Calculations on NaFeNb2O6 in P4/mmm with DFT (PBE) yield a volumetric mass density of 4.782 g/cm^3, an average nearest-neighbor distance ⟨dNN⟩ of 2.145 Å, an a-axis lattice constant of 3.972 Å, a unit cell dimension c of 7.939 Å and a mean distance d_avg of the 12 nearest atoms from the Fe site of 2.783 Å.

With DFT (r2SCAN), we obtain for h-TiAl2 a volumetric mass density of 3.590 g/cm^3, an average nearest-neighbor distance ⟨dNN⟩ of 2.720 Å, an a-axis lattice constant of 3.911 Å, a cell parameter along the b axis of 12.07 Å, a unit cell dimension c of 3.991 Å and a mean distance d_avg of the 10 nearest atoms from the Ti site of 2.788 Å. As measured, it has a = 3.959, b = 12.094 Å (diffraction, on the paper's own axes). As measured, TiAl2 (I41/amd) has a density of 3.512 g/cm³ (X-ray density).

Calculations on HfPtSe4 in C2/m with PBE+D3(BJ) yield a volumetric mass density of 8.398 g/cm^3, an average nearest-neighbor distance ⟨dNN⟩ of 2.575 Å, an a-axis lattice constant of 13.20 Å, a cell parameter along the b axis of 3.713 Å, a unit cell dimension c of 6.119 Å and a conventional unit-cell parameter β of 114.6 °.

With DFT (r2SCAN), we obtain for CdZn3O4 in Cm a volumetric mass density of 5.978 g/cm^3, an average nearest-neighbor distance ⟨dNN⟩ of 1.998 Å, an a-axis lattice constant of 12.19 Å, a cell parameter along the b axis of 3.318 Å, a unit cell dimension c of 5.780 Å and a conventional unit-cell parameter β of 117.8 °.

With DFT (PBEsol), we obtain for PtNi3Ga4 in Cmmm a volumetric mass density of 10.72 g/cm^3, an average nearest-neighbor distance ⟨dNN⟩ of 2.516 Å, an a-axis lattice constant of 5.861 Å, a cell parameter along the b axis of 11.75 Å, a unit cell dimension c of 2.925 Å and a mean distance d_avg of the 14 nearest atoms from the Ga site of 2.710 Å.

Calculations on ZrTaF6 in Fm-3m with DFT (PBE) yield a volumetric mass density of 4.394 g/cm^3, an average nearest-neighbor distance ⟨dNN⟩ of 2.069 Å, an a-axis lattice constant of 8.358 Å and a mean distance d_avg of the 6 nearest atoms from the Ta site of 2.062 Å.

With DFT (PBEsol), we obtain for In3PAs2 in P3m1 a volumetric mass density of 5.326 g/cm^3, an average nearest-neighbor distance ⟨dNN⟩ of 2.591 Å, an a-axis lattice constant of 4.257 Å, a unit cell dimension c of 20.87 Å and a mean distance d_avg of the 4 nearest atoms from the In site of 2.608 Å.

Calculations on Ga7AlP8 in P-4m2 with DFT (PBEsol) yield a volumetric mass density of 3.927 g/cm^3, an average nearest-neighbor distance ⟨dNN⟩ of 2.357 Å, an a-axis lattice constant of 3.852 Å, a unit cell dimension c of 21.74 Å and a mean distance d_avg of the 4 nearest atoms from the P site of 2.357 Å.

Calculations on galena (PbS) in Fm-3m (-0.75% biaxial strain in the (001) plane) with DFT (PBE) yield a volumetric mass density of 7.445 g/cm^3, an average nearest-neighbor distance ⟨dNN⟩ of 2.979 Å, a shortest Pb–X distance (X in the first shell) of 2.979 Å, a distance from lead to the furthest atom in its first coordination sphere of 3.008 Å and a strain component in the direction normal to (001) of 0.200 %. As measured, unstrained PbS (cubic, Fm-3m) has a density of 7.5 g/cm³.

With DFT (r2SCAN), we obtain for CdTe a volumetric mass density of 5.651 g/cm^3, an average nearest-neighbor distance ⟨dNN⟩ of 2.840 Å, an a-axis lattice constant of 6.558 Å and a min. NN distance for Cd of 2.840 Å. In the lab, it shows a density of 5.849 g/cm³ and a = 6.477 Å (cubic).

Calculations on PtNi3 in R-3m (alternating spin-up and spin-down (11-20) planes) with DFT (PBEsol) yield a volumetric mass density of 13.05 g/cm^3 and an average nearest-neighbor distance ⟨dNN⟩ of 2.460 Å.

With DFT (r2SCAN), we obtain for AlSb in P6_3/mmc a volumetric mass density of 5.287 g/cm^3, an average nearest-neighbor distance ⟨dNN⟩ of 2.861 Å, an a-axis lattice constant of 4.135 Å, a unit cell dimension c of 6.308 Å and a min. NN distance for Al of 2.861 Å. In the lab, AlSb (zincblende, F-43m) shows a density of 4.3 g/cm³ (300 K).